LaPt3Se4 in Pm-3n by r2SCAN -> computed E_gap 0.0 eV
Ag2MgSiSe4 in Pc by HSE06 -> computed E_gap 2.4 eV
Ti2SnO6 in P-31m by DD-r2SCANH with spin-orbit coupling -> computed E_gap 3.9 eV
BaSn2O2(OH)2 in P2_1/m by r2SCAN+rVV10 -> computed E_gap 2.2 eV
BaSr3Hf4O12 in P4/mmm by HSE06 -> computed E_gap 5.3 eV
sodium potassium fluorosilicate in Pnma by HSE06 -> computed E_gap 9.8 eV
Cu3Nb2O8 in P-1 by PBEsol -> computed E_gap 0.3 eV [experimental value: Cu3Nb2O8 (P-1): band gap 2.5 eV (film, 145 nm, 295 K, UV-vis absorption edge)]
LuMgCuAs2 in P3m1 by r2SCAN+rVV10 -> computed E_gap 0.5 eV